- B<sub>4</sub>PAsSb<sub>2</sub> in Pmm2, at 3 GPa: DFT (PBEsol) (remark: without LO-TO splitting) ω<sub>max</sub>(Γ) 715 cm^-1
- Ti<sub>2</sub>AgCu in P4mm: DFT (PBEsol) bulk resistivity × MFP, directional mean 12.32 10⁻¹⁶ Ω m², ab-plane ρ × λ 10.67 10⁻¹⁶ Ω m², ρλ along the c-axis 17.83 10⁻¹⁶ Ω m², Poisson's ratio ν<sub>H</sub> in the Hill approximation 0.304, longitudinal acoustic velocity (polycrystalline average) 5.516 km/s, polycrystalline transverse sound velocity 2.924 km/s
- Ba<sub>2</sub>CdSbO<sub>6</sub> in Fm-3m: SevenNet-0 (machine-learned potential) volume per atom 15.5 Å³/atom
- Ti<sub>6</sub>Al<sub>3</sub>CN<sub>2</sub> in C2/m, on the lattice of Hf6Al3CN2: DFT (PBEsol) (remark: without LO-TO splitting) ω<sub>max</sub>(Γ) 589 cm^-1
- BaPtInSn2 in Imm2: DFT (PBEsol) Θ<sub>D</sub> (elastic) 199.1 K
- RbKAu2SeS in Amm2: SCAN+rVV10 m<sub>e</sub>* 0.41 mₑ
- Zn<sub>4</sub>IrCu in I4/mmm: r2SCAN meta-GGA (remark: without LO-TO splitting) ω<sub>max</sub>(Γ) 280 cm^-1
- NbWTi2C4 in R3m: PET-OMAD-S (machine-learned potential) formation enthalpy -0.63 eV/atom
- cubic Hf3N4 in I-43d, +3% uniaxial strain along [110]: r2SCAN meta-GGA theoretical band-gap energy 1.36 eV [measured: unstrained Hf3N4 (I-43d): band gap 1.8 eV (at an unstated temperature, by x-ray absorption and emission)]
- TiMo<sub>7</sub> in P4/mmm, -3% biaxial strain in the (001) plane, other dimensions held: PET-OMat-S (machine-learned potential) (remark: without LO-TO splitting) ω<sub>max</sub>(Γ) 317 cm^-1
- Nb<sub>4</sub>CuIn in I422: DFT (PBEsol) volume per atom 17.4 Å³/atom
- lead dioxide in I4/m: HSE06 hybrid DFT volume per atom 17.4 Å³/atom [measured: PbO2 (P42/mnm): volume 13.88 Å³/atom (diffraction)]
- Ba<sub>2</sub>LiAuAs<sub>2</sub> in P-6m2, +1% biaxial strain in the (10-10) plane: HISS+SOC volume per atom 27.4 Å³/atom
- TaNiCo2Cu2 in Imm2: r2SCAN+rVV10 magnetic moment per atom 0.40 μ_B/atom
- RuRh<sub>3</sub> in Pmmm: HSE06 hybrid DFT theoretical band-gap energy 0.00 eV
- MgAg2SiS4 in I-42m: PET-OMat-S+D3(BJ) (machine-learned potential) volume per atom 21.2 Å³/atom
- Co<sub>2</sub>SbAsSe<sub>2</sub> in P2<sub>1</sub>, on the lattice of Co2SbAsS2: r2SCAN meta-GGA wavenumber of the lowest-lying optical phonon at the Brillouin zone centre (negative if imaginary) 122.0 cm^-1
- ordered ZnHf<sub>0.5</sub>Ti<sub>0.5</sub>O<sub>3</sub> in R3: HSE06 hybrid DFT formation enthalpy -2.61 eV/atom
- WMoAgAl<sub>9</sub> in P312: r2SCAN meta-GGA DOS near E<sub>F</sub> (about ±0.4 eV) 0.422 states/eV per atom
- CoAu<sub>3</sub> in P4/mmm: DFT-LDA (remark: not the ground state) formation enthalpy 0.15 eV/atom
- V<sub>2</sub>WRu in Fm-3m, at 3 GPa: r2SCAN meta-GGA volume per atom 13.7 Å³/atom
- B<sub>2</sub>CTe in I-42d: SCAN volume per atom 11.4 Å³/atom
- aluminum thiophosphate in I-4: DFT (PBEsol) second-order elastic constant C<sub>13</sub> 23.11 GPa, second-order elastic constant C<sub>33</sub> 40.57 GPa, second-order elastic constant C<sub>44</sub> 26.71 GPa, Poisson's ratio ν<sub>H</sub> in the Hill approximation 0.225, longitudinal acoustic velocity (polycrystalline average) 4.429 km/s, polycrystalline transverse sound velocity 2.638 km/s
- Ti3MoC2As2 in P3m1: PBEsol+SOC DOS near E<sub>F</sub> (about ±0.2 eV) 0.241 states/eV per atom